Calculated properties

r²SCAN run on Ni2Cu5 [C2/m, No. 12] finished: calculated bandgap energy = 0.0 eV
r²SCAN run on TaSeTe [P-6m2], Bi substituting for Ta (next to 6 Te), 1 in 8 finished: density of states N(E) averaged over approximately EF ± 0.4 eV = 0.602 states/eV per atom
PBEsol run on ordered Hf0.5Zr0.5O2 [P-4m2, No. 115], neutral V_Hf, 24-atom simulation cell finished: net spin magnetic moment per cell = 4 μB, maximum spin magnetic moment on a single atom = 0.554 μB
PBEsol run on BaSiN2 [Cmce, No. 64] finished: formation energy = -1.3 eV/atom
r²SCAN run on TaAsP [C2/m, No. 12], (010) facet, slab thickness = 8.3 Å finished: density of states N(E) averaged over approximately EF ± 0.2 eV = 0.341 states/eV per atom
PBEsol run on MnFeGaBi [Pmn21, No. 31], (100) facet, slab thickness = 6.2 Å finished: work function Φ = 4.3 eV
MACE-MPA-0 (machine-learned potential) run on ordered Mg0.2Cd0.8Se [I-4m2, No. 119], (100) facet, slab thickness = 6.4 Å finished: E_surf = 0.3 J/m2
PBE run on Cu3In2AlO6 [C2/m, No. 12], (100) facet, slab thickness = 15.2 Å (remark: doubtful: it includes the strain energy of another functional's geometry) finished: E_surf = 1.1 J/m2
PBE run on MgAu, thin film exposing the (110) face, approximately 9 Å thick finished: work function Φ = 4.1 eV
HSE06@PBE run on Zr3HfSe8 [Pmm2] finished: calculated bandgap energy = 1.5 eV
SevenNet-l3i5+D3(BJ) (machine-learned potential) run on zinc-blende MgTe finished: V/N = 33 A^3/atom; vs experiment: MgTe (P63mc): volume 32.42 Å³/atom (diffraction)
Stillinger-Weber (force field) run on Cd4SeS2Te [Pm, No. 6] finished: V/N = 28 A^3/atom
PET-OMat-S (machine-learned potential) run on ZrVCoSi2 [I-4m2, No. 119] finished: modulus of rigidity (Hill average) = 38.43 GPa, Hill Young's modulus EH = 106.7 GPa, stiffness matrix element C11 = 176.2 GPa, stiffness matrix element C12 = 146.3 GPa, stiffness matrix element C13 = 137.6 GPa, stiffness matrix element C33 = 247.6 GPa
vdW-DF-C09 run on RhCo [R-3m, No. 166], (10-10) facet, slab thickness = 6.1 Å finished: density of states N(E) averaged over approximately EF ± 0.2 eV = 1.757 states/eV per atom, spin polarisation near the Fermi level = -25.65 %, maximum spin magnetic moment on a single atom = 1.967 μB
HSE06@PBE run on double perovskite Ca3WO6 finished: calculated bandgap energy = 5.1 eV; vs experiment: band gap 3.6 eV (powder, diffuse reflectance)
r²SCAN run on wurtzite MgSe [P63mc] (remark: doubtful: it includes the strain energy of another functional's geometry) finished: formation energy = -1.5 eV/atom; vs experiment: MgSe (phase not stated): formation enthalpy -272.9 kJ/mol
PBE run on HfC [P63mc, No. 186], N_C (site 1 of 2), with 25% nitrogen (remark: doubtful) finished: net spin magnetic moment per cell = 0.332 μB, maximum spin magnetic moment on a single atom = 0.060 μB
PBE+D3(BJ) run on Mg4CdZnO6 [P-3m1], Al substituting for Zn, 1 in 4 (remark: doubtful: it includes the strain energy of another functional's geometry) finished: substitution energy = -2.1 eV
PBEsol+D3 run on Ga3AlP2As2 [Cm], (010) surface, 9.9 Å film finished: EA = 4.3 eV
LDA run on InGaAl2N4 [Cm, No. 8], neutral Ga_i, 32-atom simulation cell finished: calculated largest spacing between adjacent energy levels near the Fermi level = 1.300 eV, calculated E_gap (HOMO-LUMO) = 0.000 eV
PW91 run on W3GeSi5 [Fmm2], (010) surface, 20.7 Å film finished: work function Φ = 4.4 eV
PBEsol run on WTiIr2O8 [Immm, No. 71], (010) facet, slab thickness = 9.7 Å finished: E_surf = 1.6 J/m2
r2SCAN+rVV10 run on C [Fd-3m] finished: calculated bandgap energy = 4.3 eV; vs experiment: band gap 5.5 eV (diamond)
LDA run on SnGe3S2Se2 [Pm, No. 6], neutral S_i, 32-atom host supercell, chemical potentials taken from the elemental phases (remark: doubtful: it includes the strain energy of another functional's geometry) finished: defect formation energy = 0.1 eV